Crystal & Symmetry & Case & Functional & Strong-absorption edge at α = 10 × 10⁴ cm⁻¹ [eV] & Spectral reflectance at 589 nm [%] & Real refractive index (589 nm) & Imaginary refractive index (589 nm) & Real refractive index (193 nm) & Imaginary refractive index (193 nm) & measured \\
\hline
Mg2Al3GaGe2N8 & Cm & - & r2SCAN & 4.251 & 15.28 & 2.282 & 0.050 & 2.830 & 0.850 & - \\
SrIn2S4 & I422 & - & r2SCAN+D3(BJ) & 3.617 & 18.10 & 2.481 & 0.000 & 2.452 & 1.940 & - \\
AlGaSeSTe & Cc & - & WC & 2.563 & 27.88 & 3.231 & 0.141 & 1.839 & 2.077 & - \\
In6TeO12 & R-3 & S substituting for O (2-fold site), 4.17% S & mBJ & 4.340 & 9.666 & 1.902 & 0.000 & 2.088 & 0.412 & - \\
RhPS & P213 & - & SCAN+rVV10 & 2.223 & 45.65 & 5.163 & 0.121 & 2.103 & 2.274 & - \\
Li3PSe4 & I-42m & - & PBEsol & 2.631 & 23.51 & 2.882 & 0.048 & 2.794 & 1.638 & - \\
SrGe2O5 & P-1 & - & GW (G0W0 from r2SCAN) & 5.942 & 9.121 & 1.865 & 0.000 & 2.183 & 0.234 & - \\
InGaO3 & Cmc21 & - & TASK & 4.679 & 8.525 & 1.825 & 0.000 & 1.969 & 0.343 & - \\
CsTl3K4S4 & Pm & - & PBEsol & 2.346 & 26.84 & 3.127 & 0.257 & 1.231 & 1.088 & - \\
Mg4SnS3Te2 & Cm & - & PBEsol & 1.942 & 38.94 & 4.167 & 0.775 & 1.585 & 2.529 & - \\
ZnAg2SiS4 & Fmm2 & - & B1WC & 3.870 & 18.65 & 2.520 & 0.001 & 2.544 & 1.461 & - \\
Si2N2O & Cmc21 & - & HSE06 & 8.209 & 7.187 & 1.733 & 0.000 & 1.941 & 0.000 & refractive index = 1.74 (at 589 nm, least principal value) \\